DFT results

[PBE+D2] nickel gallium sulfide (P3̄m1) (remark: not the ground state): largest single-site spin moment (m_max) = 1.285 μB
[AM05] (100) CsVAs₂Te₇ surface (C2), 10.6 Å thick: largest single-site spin moment (m_max) = 1.411 μB
[PBEsol] copper chromium disulfide (R3m): largest single-site spin moment (m_max) = 2.815 μB; vs experiment: ordered moment 2.37 μB (for Cr, by neutron diffraction)
[r2SCAN+rVV10] MnPSe3 (R-3), sheet, 2 layers (remark: not the ground state): largest single-site spin moment (m_max) = 4.364 μB
[PBEsol] MgFeF₄ (Cmmm): largest single-site spin moment (m_max) = 3.668 μB
[PBEsol+U] (100) cesium chromium trichloride surface (C2/m), 6.2 Å thick (remark: not the ground state): largest single-site spin moment (m_max) = 3.755 μB
[PBEsol] Bi2FeAlO6 (R3): largest single-site spin moment (m_max) = 3.950 μB
[LDA] chromium sesquisulfide (R3̄): largest single-site spin moment (m_max) = 2.044 μB; vs experiment: ordered moment 1.82 μB (β, for Cr, 4.2 K, Cr III site)
[PBEsol] (010) CdCoF₄ surface (Cmmm), 13.9 Å thick: largest single-site spin moment (m_max) = 2.679 μB
[rSCAN] HfZrVTiO₈ (Cmm2): largest single-site spin moment (m_max) = 1.000 μB
[PBE] D03 Fe₃Co (Fm3̄m): largest single-site spin moment (m_max) = 2.641 μB
[PBE] HfZrSi₂O₈ (I4̄), In-for-Si substitution (site 1 of 2), 1 out of 4: largest single-site spin moment (m_max) = 0.089 μB
[LDA] MnVSi2 (P21), (100) surface, 4.6 Å film: largest single-site spin moment (m_max) = 0.000 μB
[r2SCAN+rVV10] alpha-trimanganese tetraoxide: largest single-site spin moment (m_max) = 4.279 μB; vs experiment: ordered moment 3.78 μB (hausmannite, for Mn, 29 K, tetrahedral A site)
[PBE+D3(BJ)] GeCr₂SiTe₆ (R3), nanosheet, 3-layer-thick film: largest single-site spin moment (m_max) = 2.974 μB
[r2SCAN+rVV10] Li6MnCl8 (Fm-3m): largest single-site spin moment (m_max) = 4.420 μB
[RPBE] VCr2O6 (P42/mnm), (001) surface, 17.1 Å film: largest single-site spin moment (m_max) = 2.288 μB
[LDA+U] nickel metaphosphate (P3̄1m) (remark: not the ground state): largest single-site spin moment (m_max) = 1.746 μB
[PBEsol] rutile-type vanadium(II) fluoride: largest single-site spin moment (m_max) = 2.213 μB
[HSE03] KCrP2S7 (C2): largest single-site spin moment (m_max) = 2.812 μB
[r2SCAN] TiGeO₄ (Cmmm), N-for-O substitution (next to 2 Ge and 1 Ti), doped with 25% nitrogen (remark: doubtful): largest single-site spin moment (m_max) = 0.613 μB
[PBEsol] CoCu (P63/mmc), (10-10) surface, 8.5 Å film: largest single-site spin moment (m_max) = 1.661 μB
[PBE] anatase TiO2 (I41/amd), N substituting for O, under +2.4% of biaxial strain in the (001) plane, 12.5% N (remark: doubtful): largest single-site spin moment (m_max) = 0.556 μB
[r2SCAN] B2 KCl (Pm-3m), Se substituting for Cl, 1 in 16 (remark: doubtful: two programs disagree under PBEsol): largest single-site spin moment (m_max) = 0.476 μB
[r2SCAN] Pb₂Bi₂Fe₂ZrTiO₁₂ (C2) (remark: not the ground state): largest single-site spin moment (m_max) = 4.039 μB
[r2SCAN] BaCoMnGe2 (Fdd2), (010) surface, 5.3 Å film: largest single-site spin moment (m_max) = 3.697 μB
[LDA] CdMnCl₄ (C2/m): largest single-site spin moment (m_max) = 4.299 μB, Hill shear modulus = 13.19 GPa, VRH-averaged elastic modulus E = 34.19 GPa, Poisson's ratio (Voigt–Reuss–Hill average) = 0.296
[BLYP] BaSrHf₂O₆ (Cmmm), neutral interstitial Sr, 30 atoms per supercell: largest single-site spin moment (m_max) = 0.000 μB
[WC] (101) TiBrCl surface (P4/nmm), 10.8 Å thick: largest single-site spin moment (m_max) = 2.184 μB
[PBEsol] HfVO4 (P21), (001) surface, 14.9 Å film: largest single-site spin moment (m_max) = 0.863 μB
[r2SCAN] elpasolite Rb₂KFeF₆: largest single-site spin moment (m_max) = 4.236 μB
[r2SCAN] Ti₂Si₃C₅ (P3m1), neutral Si vacancy (site 1 of 3), 30 atoms per supercell: largest single-site spin moment (m_max) = 0.337 μB